Simulation summary

Task: estimate the DFT-PBEsol result for delta-Ni2Al3.
Answer: volume 13.5 Å³/atom

Q: What does DFT (LDA) give for tetragonal lead mercury tin telluride (Pb2HgSn2Te5) in P4mm, No. 99 (at 1 GPa)?
A: The volume is 29.3 Å³/atom.

Task: estimate the DFT-PBEsol result for monoclinic hafnium vanadium nitride (Hf2VN3) in P2/m, No. 10 (-1.2% biaxial strain in the (001) plane).
Answer: volume 10.4 Å³/atom

Q: What does PET-OMAD-S+D3(BJ) (machine-learned potential) give for monoclinic yttrium scandium indium nitride (YSc4InN6) in Cm, No. 8 (-4.5% uniaxial strain along [010])?
A: The volume is 11.3 Å³/atom.

Task: estimate the DFT-r2SCAN result for monoclinic Sn5Si3C2 in Cm, No. 8.
Answer: volume 20.8 Å³/atom

Task: estimate the DFT-PBEsol result for tetragonal hafnium niobium oxide (HfNbO4) in P-4m2, No. 115.
Answer: volume 10.5 Å³/atom

Q: What does DFT-PBEsol give for cubic cobalt ferrite (CoFe2O4) in Fd-3m, No. 227 (+1% biaxial strain in the (001) plane)?
A: The volume is 9.2 Å³/atom.

Task: estimate the DFT-PBEsol result for orthorhombic barium scandium tantalum oxide (Ba2ScTaO6) in Pmm2, No. 25.
Answer: volume 13.8 Å³/atom

Q: What does DFT-PBEsol give for orthorhombic intermetallic ZrNbFe2 in Amm2, No. 38?
A: The volume is 14.7 Å³/atom.

Task: estimate the DFT-r2SCAN result for AuCuSn8 in C222.
Answer: volume 24.6 Å³/atom

Q: What does non-SCC DFTB (tight binding) give for SiC in P63/mmc (-2% uniaxial strain along [11-20])?
A: The volume is 11.4 Å³/atom.
Measurements on unstrained SiC (R3m) find a volume of 10.33 Å³/atom (diffraction).

Task: estimate the DFT (LDA) result for tetragonal InB2AlN4 in P-4m2, No. 115.
Answer: volume 8.8 Å³/atom

Q: What does MACE-MPA-0 (machine-learned potential) give for monoclinic Ge2STe in Cm, No. 8?
A: The volume is 24.8 Å³/atom.

Task: estimate the PET-OMat-S+D3(BJ) (machine-learned potential) result for rhombohedral Zr3SiO8 in R-3m, No. 166.
Answer: volume 10.5 Å³/atom

Q: What does DFT-r2SCAN give for CdZn2Te3 in P63mc?
A: The volume is 30.7 Å³/atom.

Q: What does DFT-PBE give for rhombohedral BFO in R3c, No. 161 (+1.6% uniaxial strain along [0001]) (remark: not the ground state)?
A: The volume is 12.6 Å³/atom.
In experiments on unstrained BiFeO3 (R3c), the volume is 12.46 Å³/atom (298 K, diffraction).